DFT results

HSEsol predicts that Fe at the Cr position (FeCr) in a sheet of chromium silicon tritelluride (1/6 substitution) has a theoretical widest gap near the Fermi level of 0.840 eV, a theoretical gap between filled and empty levels of 0.840 eV, a net spin moment of the cell of 16 μB and a largest spin moment on one atom of 3.445 μB.

PBE+rVV10L predicts that SnBiSbTe4 (space group R3m) has a formation energy of -0.22 eV/atom.

DFT (PBE) predicts that a (010)-oriented surface of ditantalum pentoxide (space group Pmmn) (thickness t = 19.5 Å) has an electron affinity of 4.49 eV. When Ta2O5 (phase not stated) is measured, the electron affinity is 3.3 eV.

SevenNet-l3i5+D3(BJ) (machine-learned potential) predicts that neutral interstitial Y (Y_i) in NaLiY2Se4 (space group C2/m) (32-atom cell, chemical potentials of the pure elements) has a formation energy of -0.92 eV.

PET-MAD-S 1.6+D3(BJ) (machine-learned potential) gives a (001)-oriented surface of PbCl2-type thorium disulphide (space group Pnma) (thickness t = 17.1 Å) a surface energy of 1.09 J/m2.

PBE+D4 predicts that a sheet of Hg2PBr (space group R3m) (1-layer) has a density of states within about 0.2 eV of the Fermi level of 0.083 states/eV per atom.

HSE06 hybrid DFT gives a (001)-oriented surface of altaite (lead monotelluride) (thickness t = 16.4 Å) an ionization energy of 4.94 eV. In experiments on PbTe (Fm-3m), the ionisation energy is 5 eV (photoemission threshold).

HSE06@PBE gives a sheet of Cd2ZnCl6 (space group C2/m) (2 layers) an ionization energy of 8.88 eV.

MACE-MPA-0 (machine-learned potential) gives a neutral Li interstitial defect (Li_i) in Y2ScAlO6 (space group P-6m2) (30-atom cell, chemical potentials of the pure elements) a formation energy of 0.63 eV.

SCAN gives the (001) surface of alpha-cristobalite GeO2 (space group P41212) (18.0 Å film) an electron affinity of 5.68 eV.

revPBE+D3(BJ) gives a neutral As vacancy in B2AsSb (space group R3m) (28-atom cell, from the pure elements) (remark: doubtful: it includes the strain energy of another functional's geometry) a formation energy of 5.97 eV.

DFT (PBE) gives S substituting for N (site 4 of 4) in ScAl5N6 (space group R3) (1 in 12) (remark: doubtful: the moment doesn't fit the electron count, so bands are partly filled on this k-mesh) a net spin moment of the cell of 0.844 μB and a largest spin moment on one atom of 0.190 μB.

DFT (PBEsol) gives a (10-10)-oriented surface of Mg2PtSi (space group P63/mmc) (thickness t = 7.4 Å) a mean distance to the nearest neighbour of 2.537 Å, a distance between the film's outermost nuclei of 5.978 Å and a shortest distance between two atoms of 2.297 Å.

WC gives PtNi3Si4 (space group P4mm) a density of states within about 0.4 eV of the Fermi level of 0.284 states/eV per atom.

DFT (PBEsol) predicts that the (100) surface of PbSbO2Cl (space group Cmcm) (8.5 Å film) has an ionization energy of 5.95 eV.

MACE-MPA-0 (machine-learned potential) gives a neutral Te vacancy (next to 1 Ga and 3 Li) in LiGaTe2 (space group R3m) (28-atom cell, from the pure elements) a formation energy of 0.94 eV.

DFT (PBEsol) gives a (100)-oriented surface of Fe3Co2Ni (space group Cmmm) (thickness t = 7.6 Å) a work function of 4.89 eV.

r2SCAN meta-GGA predicts that neutral antisite vanadium on the Mo sublattice in VMoN2 (space group P-3m1) (36-atom host supercell) has a density of states within about 0.4 eV of the Fermi level of 0.453 states/eV per atom.

rev-vdW-DF2 gives a neutral Al vacancy (VAl) in AlB3N4 (space group Pm) (32-atom host supercell) a mean outward shift of the defect site's first shell of neighbours of -0.017 Å and a largest shift of a host atom of 0.493 Å.

DFT (PBEsol) predicts that As substituting for Sn in SnSi7 (space group Pmm2) (1 in 4) has a theoretical gap between filled and empty levels of 0.000 eV.

r2SCAN+D3(BJ)-ATM predicts that a (100)-oriented surface of theta-aluminum(III) oxide (thickness t = 11.6 Å) has an electron affinity of 1.91 eV. As measured, Al2O3 (phase not stated) has an electron affinity of 1 eV.

DFT (PBE) predicts that marcasite-type RuAs2 (space group Pnnm) (remark: doubtful) has a theoretical widest gap near the Fermi level of 0.483 eV and a theoretical gap between filled and empty levels of 0.483 eV. Measurements on it find a band gap of 0.69 eV (powder, temperature-dependent resistivity).

DFT (PBE) gives a (10-10)-oriented surface of CrMn3Te4 (space group P-3m1) (thickness t = 3.6 Å) (remark: not the ground state) a work function of 4.39 eV.

LDA+SOC gives the (0001) surface of dhcp Pd (space group P63/mmc) (6.8 Å film) a density of states within about 0.2 eV of the Fermi level of 2.289 states/eV per atom.

DFT (PBEsol) predicts that B at the Si position (BSi) (site 3 of 3) in ordered Ge0.7Si0.3 (space group Cm) (1/9 substitution) (remark: doubtful) has a substitution energy of 0.77 eV.

MACE-MPA-0+D3(BJ) (machine-learned potential) predicts that Ga2Al2SiO8 (space group C2/m) has a volume of 10.3 Å³/atom.

vdW-DF predicts that P at the Se position (PSe) (site 1 of 2) in InGa3Se2S2 (space group P3m1) (1/8 substitution) (remark: doubtful: the moment doesn't fit the electron count, so bands are partly filled on this k-mesh) has a net spin moment of the cell of 0.554 μB and a largest spin moment on one atom of 0.109 μB.

RPBE predicts that a (100) film of ordered PtGe0.5Si0.5 (slab thickness of about 7 Å, surface indexed in the ordered cell) has a density of states within about 0.2 eV of the Fermi level of 0.412 states/eV per atom.

PET-OMat-S+D3(BJ) (machine-learned potential) predicts that Al6SbAs5 (space group P31m) has a volume of 23.7 Å³/atom.

DFT (PBEsol) gives the (11-20) surface of In2AsP (space group P3m1) (4.2 Å film) a theoretical smallest direct gap of 1.815 eV.

rev-vdW-DF2 gives a (110)-oriented surface of zinc-blende Sn0.5Ge0.5 (H-terminated 4.4 Å slab) an electron affinity of 3.75 eV.

PBEsol+D3(BJ) gives the (11-20) surface of wurtzite CdTe (space group P63mc) (4.7 Å film) an ionization energy of 5.60 eV. Experiment gives CdTe (phase not stated) an ionisation energy of 5.78 eV (p-type, quoted as hole affinity).